DFT results

- monoclinic MgCoO2 [Cm, monoclinic]: PBE (remark: not the ground state) calculated energy band gap 0.29 eV
- tetragonal SnCdO2 [P4/nmm, tetragonal], with the lattice vectors of SnZnO2: rev-vdW-DF2 near-Fermi-level density of states (DOS, window half-width ≈ 0.2 eV) 0.178 states/eV per atom
- trigonal InAlN2 [P3m1, trigonal]: LDA hole effective mass (harmonic mean over directions) 0.491 m_0
- Na2NbNO6 [R32]: MACE-MPA-0+D3(BJ) (machine-learned potential) cell volume per atom 13.6 A^3/atom
- rock-salt sodium fluoride: PBEsol cell volume per atom 12.5 A^3/atom [observed: volume 12.49 Å³/atom (341 K, diffraction)]
- cubic perovskite cesium tribromogermanate: PBEsol hole effective mass (harmonic mean over directions) 0.038 m_0
- rock-salt lithium chloride, biaxial ε∥ = -2%, (110) plane: PBEsol calculated density 2.235 g/cm3, average nearest-neighbor distance ⟨dNN⟩ 2.480 Å, shortest bond length from Li to its first coordination sphere 2.480 Å, maximum first-shell bond length around lithium 2.521 Å, strain component in the direction normal to (110) 1.213 % [observed: unstrained LiCl (rock-salt, Fm-3m): density 2.07 g/cm³]
- tetragonal VPd15Ga2Al2 [P4/mmm, tetragonal]: PBE calculated k-mesh bandgap (can be wider than the actual bandgap, values under 0.1 eV given as 0) 0.00 eV